First-principles data

Sc2CuSiN4 (space group P-6m2) by LDA -> average DOS within approximately ±0.2 eV of the Fermi level 0.480 states/eV per atom
SiGe (space group Pmma, no. 51), biaxial ε∥ = -1.2%, (100) plane by Tersoff (force field) -> lowest optical phonon frequency at Γ (imaginary shown as negative) 179.9 cm⁻¹
aluminium niobate (space group P-4m2, no. 115) by B3LYP -> computed bandgap 3.81 eV
AuAlTe2 (space group P-3m1) by MACE-MPA-0 (machine-learned potential) -> C11 73.91 GPa, C12 58.14 GPa, C13 48.92 GPa, C33 98.03 GPa, C44 -13.29 GPa
Si5C4Ge (space group R3m) by GFN1-xTB (tight binding) -> volume per atom 13.7 Å³/atom
VOCl, sheet, +2% biaxial strain in its plane by r²SCAN+rVV10 -> E_vac − E_VBM 5.89 eV
WMo2N3 (space group P-3m1) by PBE -> average DOS within approximately ±0.4 eV of the Fermi level 0.459 states/eV per atom
B2 YAu by r2SCAN -> average DOS within approximately ±0.2 eV of the Fermi level 0.531 states/eV per atom, mean Fermi speed 6.774 10⁵ m/s, arithmetic mean of the Voigt and Reuss shear moduli 35.87 GPa, Hill-averaged Young's modulus 95.47 GPa, C11 142.9 GPa, C12 69.52 GPa
magnesium tin nitride (space group P3m1, no. 156), biaxial ε∥ = -3%, (0001) plane by PBE -> average in-plane stress (tensile positive) -8.502 GPa
cubic perovskite cesium tin triiodide by PBEsol -> volume per atom 46.7 Å³/atom [experimental value: CsSnI3 (Pnma): volume = 43.59 Å³/atom (300 K, diffraction)]
Bi8Te9 (space group R-3m, no. 166) by rev-vdW-DF2 -> volume per atom 36.2 Å³/atom [experimental value: volume = 34.02 Å³/atom (diffraction)]
HfCl3 (space group P63/mcm) by LDA (remark: doubtful: it includes the strain energy of another functional's geometry) -> formation energy per atom -1.92 eV/atom [experimental value: HfCl3 (phase not stated): formation enthalpy = -778 kJ/mol, or -2.02 eV/atom]
CoNi3Si8 (space group Cmmm, no. 65) by PBE -> formation energy per atom -0.40 eV/atom
SnGe7Se8 (space group Cm, no. 8), biaxial ε∥ = +0.8%, (001) plane by rVV10 (remark: doubtful) -> effective mass of electrons 0.42 m_e
SiCN2H5BrCl2 (space group Pmm2, no. 25), at 1.5 GPa by rev-vdW-DF2 -> computed smallest valence-to-conduction band gap at the same k-point 0.980 eV
FeNiB2 (space group Amm2, no. 38), +2.4% strain along the [010] axis, no transverse cell relaxation by PBE -> average DOS within approximately ±0.2 eV of the Fermi level 0.367 states/eV per atom, mean Fermi speed 3.577 10⁵ m/s, spin polarization P close to the Fermi level 16.27 %, maximum site-projected spin moment 1.192 μB